DFT results

Ba3Sr5Ti8O24 (P4/mmm), biaxially strained by +1.5% in the (110) plane | LDA | calculated band-gap energy 1.65 eV
In3Sc2N5 (C2/m), uniaxial ε_[001] = +3%, ε⊥ = 0 | TPSS | calculated band-gap energy 1.06 eV
BaNbAs2 (R-3m) | optB88-vdW | calculated band-gap energy 0.00 eV
GaS (R-3m) | HSE06+D3 | calculated band-gap energy 2.58 eV [experimental value: GaS (3-layer polytype, R-3m): band gap 2.55 eV (film, room-temperature photoluminescence)]
Nb3In (Pm-3n), uniaxial strain ∥ [110]: +1.5% | LDA | calculated band-gap energy 0.00 eV [experimental value: unstrained Nb3In (Pm-3n): band gap 0 eV (a metal, no gap)]
CaYLi2Sn2 (P-3m1) | HSE | calculated band-gap energy 0.00 eV
tungsten ditelluride (P-6m2), (0001) biaxial strain, ε∥ = -1.5%, ε⊥ = 0 | HSE03 | calculated band-gap energy 1.18 eV [experimental value: WTe2 (1T'): band gap 0.06 eV (monolayer, film, epitaxial, approximate, spin-orbit gap, STS and ARPES)]
Zr4TiMg5 (P4/mmm), biaxially strained by +2% in the (001) plane | TASK | calculated band-gap energy 0.00 eV
SrCaSe4 (C2/m) | SCAN | calculated band-gap energy 0.00 eV
GaYN2 (P-3m1) | r²SCAN | calculated band-gap energy 1.68 eV
Pd4CuIn (F-43m) | LDA | calculated band-gap energy 0.00 eV
Mg3ZnSTeSe2 (Amm2), on the lattice of Cd3ZnSTeSe2 | HSE | calculated band-gap energy 1.73 eV